DFT results

According to r2SCAN+rVV10, orthorhombic CsRb2AuPb2Sn2 (space group Pmmn) has a volume of 39.9 Å³/atom.
According to r2SCAN+rVV10, orthorhombic Ni2SeS (space group Pmmn) has a volume of 14.9 Å³/atom.
At the DFT-r2SCAN level, cubic GaNb3N6 (space group Ia-3) shows a volume of 11.4 Å³/atom.
According to DFT-r2SCAN, Heusler ScPd2Al has a volume of 15.9 Å³/atom.
At the DFT-r2SCAN level, tetragonal Cs3SI (space group P4/nmm) shows a volume of 47.3 Å³/atom.
According to DFT-r2SCAN, orthorhombic Na2Li2AgCl5 (space group Immm) has a volume of 19.9 Å³/atom.
At the r2SCAN+rVV10 level, monoclinic NaInHfGeTe6 (space group C2) (treated as non-magnetic) shows a volume of 33.3 Å³/atom.
According to DFT-PBEsol, tetragonal Co6Ni5Zn (space group P4/mmm) has a volume of 10.6 Å³/atom.
According to DFT-r2SCAN, rhombohedral K2SiB6As (space group R-3m) has a volume of 16.2 Å³/atom.
According to DFT-r2SCAN, orthorhombic Nb4B (space group Cmcm) has a volume of 15.4 Å³/atom.
According to DFT-r2SCAN, orthorhombic Na5BO4 (space group I222) has a volume of 12.1 Å³/atom.
At the r2SCAN+U level, triclinic CaLa3Mn2TiNbO12 (space group P1) shows a volume of 12.8 Å³/atom.
At the r2SCAN+rVV10 level, monoclinic MgIrAs2Se6 (space group C2/m) shows a volume of 23.6 Å³/atom.
According to HSEsol, rhombohedral Ga3RhO6 (space group R3) has a volume of 9.6 Å³/atom.
At the DFT-r2SCAN level, monoclinic Nb4Si3 (space group C2/c) shows a volume of 16.0 Å³/atom.
According to DFT-r2SCAN, monoclinic cobalt monogermanide (CoGe) (space group P2_1/c) has a volume of 12.3 Å³/atom.
At the r2SCAN+rVV10 level, La2Th2Pu (space group R-3m) shows a volume of 32.4 Å³/atom.
According to r2SCAN+U, orthorhombic TiV2O6 (space group Pmn2_1) has a volume of 10.1 Å³/atom.
At the r2SCAN+U+rVV10 level, triclinic FeScSb2O6 (space group P-1) shows a volume of 14.1 Å³/atom.
At the DFT-r2SCAN level, monoclinic TiWN2 (space group Pc) shows a volume of 9.8 Å³/atom.
At the r2SCAN+rVV10 level, YSnVS5 (space group P21/m) shows a volume of 21.4 Å³/atom.
According to r2SCAN+rVV10, triclinic CrBi3As (space group P-1) has a volume of 28.4 Å³/atom.
According to DFT-r2SCAN, monoclinic Tl4O(CO3) (space group C2/m) has a volume of 22.5 Å³/atom.
At the DFT-r2SCAN level, monoclinic CaHfO (space group Cm) shows a volume of 16.7 Å³/atom.
According to r2SCAN+U, trigonal Cu15Fe3Sc16AlSnO38N (space group P3) has a volume of 12.4 Å³/atom.
Experiment gives Ga2O3 (C2/m) a volume of 10.44 Å³/atom (273 K, diffraction). According to r2SCAN+rVV10, alpha-gallium(III) oxide (treated as non-magnetic) has a volume of 9.6 Å³/atom.
According to r2SCAN+rVV10, tetragonal CdZnSn2Sb4 (space group I-42m) has a volume of 32.6 Å³/atom.
At the r2SCAN+rVV10 level, trigonal Zr2SnS6 (space group P3m1) shows a volume of 23.0 Å³/atom.
At the DFT-r2SCAN level, monoclinic Mg3TiO5 (space group C2/c) shows a volume of 10.2 Å³/atom.
According to r2SCAN+rVV10, monoclinic IrO(NO3)2 (space group C2/c) has a volume of 11.4 Å³/atom.
According to DFT-r2SCAN, triclinic Ti3RuGa2Ge3 (space group P1) has a volume of 16.3 Å³/atom.
At the DFT-r2SCAN level, orthorhombic HfV2Co (space group Pmn2_1) shows a volume of 14.6 Å³/atom.